First-principles data

CuP2 (copper diphosphide) in P2_1/c; PBE+D3; formation energy from the elements -0.1 eV atom⁻¹ [measured: formation enthalpy = -29 kcal/mol, or -0.419 eV/atom (298 K)]
rock-salt lithium chloride; r2SCAN0; mean atomic volume 17 Å3/atom [measured: volume = 17.00 Å³/atom (diffraction)]
NiWO4 (nickel tungstate) in P2/c, on the r2SCAN+U structure; r2SCAN0; calculated smallest direct band-gap energy Eg,dir 5.35 eV [measured: NiWO4 (P2/c): smallest direct gap = 3.0 eV (nanostructure, UV-Vis-NIR absorbance)]
LBO (LiB3O5) in Pna21; HSEsol; calculated bandgap energy 8.3 eV [measured: band gap = 7.75 eV (298 K, direct)]